Calculated properties

Formula & Symmetry & Case & Functional & Remark & Result & observed \\
\hline
MgSc$_{6}$SnN$_{8}$ & P$\bar{4}$2m, no. 111 & C$_{\mathrm{N}}$ (next to 1 Mg and 3 Sc), 1 in 16 & r²SCAN & - & calculated widest gap near the Fermi level 0.783 eV; calculated gap between filled and empty levels 0.783 eV & - \\
RaCuB2O5 & C2 & Al substituting for Cu, 20% Al & HSE06 & doubtful: the cell's symmetry or starting geometry may have kept it from a lower structure & calculated widest gap near the Fermi level 2.550 eV & - \\
Mg2Cd3Se3Te2 & Cm & - & PBEsol0 & - & calculated widest gap near the Fermi level 1.803 eV; calculated gap between filled and empty levels 1.803 eV & - \\
KCrS$_{2}$O$_{8}$ & P$\bar{3}$, no. 147 & N$_{\mathrm{O}}$ (4-fold site), 1 in 24 & HSE06 & doubtful & calculated widest gap near the Fermi level 2.334 eV; calculated gap between filled and empty levels 1.865 eV; net spin moment of the cell 8 μB; largest spin moment on one atom 2.849 μB & - \\
ScGaO$_{3}$ & C2/c, no. 15 & P$_{\mathrm{O}}$ (next to 1 Ga and 2 Sc), 1 in 24 & HSE12s & - & calculated widest gap near the Fermi level 1.792 eV; calculated gap between filled and empty levels 1.792 eV; net spin moment of the cell 1 μB; largest spin moment on one atom 0.405 μB & - \\
B-V$_{2}$O$_{5}$ & - & Cl$_{\mathrm{O}}$ (site 1 of 3), 10% Cl & DD-PBE0 & - & calculated widest gap near the Fermi level 0.917 eV; calculated gap between filled and empty levels 0.779 eV; net spin moment of the cell 1 μB; largest spin moment on one atom 0.699 μB & undoped V2O5 (orthorhombic layered (Pmmn)): optical gap 2.24 eV (optical transmission) \\
rhombohedral BaTiO$_{3}$ & - & - & HSE06 & - & calculated widest gap near the Fermi level 3.810 eV; calculated gap between filled and empty levels 3.810 eV & BaTiO3 (P4mm): band gap 3.15 eV \\
ordered In$_{0.25}$Al$_{0.75}$P$_{0.25}$Sb$_{0.75}$ & Pmm2, no. 25 & neutral V$_{\mathrm{Sb}}$ (site 2 of 3), 32-atom cell & HSE06 & doubtful: the cell, or its vacuum, may be too small for this result & calculated widest gap near the Fermi level 0.417 eV; calculated gap between filled and empty levels 0.417 eV & - \\
CaGaI$_{3}$ & C2/m, no. 12 & neutral V$_{\mathrm{Ca}}$, 30-atom cell & HSE06 & - & calculated widest gap near the Fermi level 2.078 eV; calculated gap between filled and empty levels 2.078 eV & - \\
In$_{4}$Al$_{3}$N$_{7}$ & I$\bar{4}$m2, no. 119 & - & rev-vdW-DF2 & - & calculated widest gap near the Fermi level 0.791 eV; calculated gap between filled and empty levels 0.791 eV & - \\
NaCl-type GaN & - & Ge$_{\mathrm{Ga}}$, 1 in 27 & r2SCAN+rVV10 & - & calculated widest gap near the Fermi level 1.028 eV; calculated gap between filled and empty levels 0.000 eV & undoped GaN (wurtzite, P63mc): band gap 3.44 eV (300 K) \\
AlBN$_{2}$ & P3m1, no. 156 & - & HSE06@PBE & - & calculated widest gap near the Fermi level 5.634 eV; calculated gap between filled and empty levels 5.634 eV & - \\
ordered Mg$_{0.4}$Cd$_{0.2}$Zn$_{0.4}$O & I$\bar{4}$m2, no. 119 & Sb$_{\mathrm{Cd}}$, 1 in 5 & PBEsol+D3 & - & calculated widest gap near the Fermi level 1.177 eV; calculated gap between filled and empty levels 0.000 eV & - \\
CsPbInCl$_{6}$ & P312, no. 149 & Al$_{\mathrm{Pb}}$, 1 in 6 & PBE0 & - & calculated widest gap near the Fermi level 3.419 eV; net spin moment of the cell 1 μB; largest spin moment on one atom 0.148 μB & - \\
ordered Cd$_{0.5}$Zn$_{0.5}$S$_{0.75}$Se$_{0.25}$ & Fmm2, no. 42 & Cu$_{\mathrm{Zn}}$, 10% Cu & PBEsol & doubtful: the moment doesn't fit the electron count, so bands are partly filled on this k-mesh & calculated widest gap near the Fermi level 1.021 eV; calculated gap between filled and empty levels 0.000 eV & - \\
FrTl$_{2}$F$_{7}$ & Cmmm, no. 65 & - & HLE16 & - & calculated widest gap near the Fermi level 2.591 eV; calculated gap between filled and empty levels 2.591 eV & - \\